With DFT (PBE), we obtain for the yttrium aluminum nitride Y4AlN5 (C2/m) an electron effective mass of 0.24 m0.

Calculations on hexagonal close-packed Ru ((0001) in-plane biaxial strain of +0.5%) with PET-OMat-S (machine-learned potential) yield an E_strained − E_unstrained of 1.360 meV atom⁻¹ and a mean in-plane stress σ_∥ (positive = tensile) of 3.124 GPa.

With DFT (PBE), we obtain for HfTiN2 (Pmmn) (+0.75% biaxial strain in the (001) plane) a density of electronic states g(E) within roughly 0.2 eV on either side of the Fermi level of 0.378 states/eV per atom, an E_strained − E_unstrained of 2.018 meV atom⁻¹ and a mean in-plane stress σ_∥ (positive = tensile) of 4.016 GPa.

Calculations on the scandium aluminum nitride ScAlN2 (R-3m) (R-3m ordered phase, 25% dissimilar pairs) with PET-OMat-S (machine-learned potential) yield a mean atomic volume of 10.0 Å³/atom.

With DFT (r2SCAN), we obtain for VW2CN2 (P3m1) (2 GPa) a lattice parameter a of 3.048 Å, a unit-cell edge length c of 17.38 Å, a mass density of 10.90 g cm⁻³, an average nearest-neighbor distance of 1.925 Å and an average V-site bond length (4 nearest neighbors) of 1.891 Å.

When AuCu (P4/mmm) is measured, the volume is 14.39 Å³/atom (diffraction). With EAM (force field), we obtain for intermetallic AuCu (P-6m2) a mean atomic volume of 13.9 Å³/atom.

Calculations on Hg3Cd3SeTe5 (P3m1) with DFT (r2SCAN) (remark: doubtful: the gap is so narrow that the bands may be crossed or inverted) yield a theoretical VBM–CBM gap of 0.13 eV.

Calculations on TmLi2In (Fm-3m) with DFT (PBEsol) yield a total magnetic moment per atom of 0.37 μB/atom.

With HSE06@PBE, we obtain for Hf2Si2SO7 (Cm) (+3.6% [100]/[010] shear strain) a theoretical E_g (direct) of 5.209 eV.

Calculations on Ba2Zr2Se3Te3 (Amm2) with DFT (r2SCAN) (remark: doubtful: it includes the strain energy of another functional's geometry) yield a ΔH_f of -1.60 eV per atom.

Calculations on the hafnium zirconium titanium nitride Hf2Zr3Ti2N7 (C2/m) ([001] axis strained uniaxially by -3%) with DFT (PBEsol) yield a mean atomic volume of 10.9 Å³/atom.

Calculations on In2NAs (P3m1) (+1% biaxial strain in the (0001) plane) with DFT (PBE) yield a mean atomic volume of 22.6 Å³/atom.

Calculations on Sn3GeO8 (Immm) (-1.5% uniaxial strain along [010]) with DFT (PBEsol) yield a theoretical E_g (direct) of 0.412 eV.

Calculations on the indium nickel antimonide InNiSb2 (P-4m2) with DFT (PBEsol) yield a ΔH_f of 0.09 eV per atom.

Calculations on the vanadium niobium sulfide VNbS4 (P-6m2) ((0001) in-plane biaxial strain of -2.4%) with DFT-LDA yield a density of electronic states g(E) within roughly 0.2 eV on either side of the Fermi level of 0.920 states/eV per atom, a near-E_F spin polarization of -5.37 % and a largest on-site spin moment of 0.219 μ_B.

With DFT (PBEsol), we obtain for GeHf3O8 (Immm) a mean atomic volume of 11.8 Å³/atom.

With DFT (r2SCAN), we obtain for the strontium hafnium zirconium oxide Sr3Hf2ZrO9 (P4/mmm) ((001) in-plane biaxial strain of -1.5%) a (001) out-of-plane strain of 0.693 %.

With DFT-LDA, we obtain for intermetallic LaGa2 (P6/mmm) a density of electronic states g(E) within roughly 0.2 eV on either side of the Fermi level of 0.581 states/eV per atom and a Fermi-surface average of v_F of 4.396 10⁵ m/s.

Calculations on the scandium indium aluminum oxide Sc2InAlO6 (P-6m2) with SCAN yield a hole effective mass (harmonic mean over directions) of 1.409 m0.

Calculations on intermetallic CoCu3 (Cmmm) ([100] axis strained uniaxially by +1%) with BLYP yield a density of electronic states g(E) within roughly 0.2 eV on either side of the Fermi level of 0.669 states/eV per atom, a Fermi-surface average of v_F of 3.495 10⁵ m/s, a near-E_F spin polarization of -50.61 % and a largest on-site spin moment of 1.330 μ_B.

With DFT (PBEsol), we obtain for Sn7Ge2Si7 (P3m1) a density of electronic states g(E) within roughly 0.4 eV on either side of the Fermi level of 0.177 states/eV per atom.

With DFT (PBEsol), we obtain for hexagonal BaCoO3 (ε_biax = +2% in the (0001) plane, all other strains zero) an average nearest-neighbor distance of 2.076 Å, a smallest first-neighbour distance of barium of 2.870 Å and a maximum distance from Ba to its first-shell neighbors of 2.997 Å.

Calculations on pyrochlore Lu2Hf2O7 with DFT (r2SCAN) yield an electron effective mass of 0.55 m0.

Calculations on Hf3ZrO8 (P-42m) with B3LYP yield a theoretical VBM–CBM gap of 6.39 eV.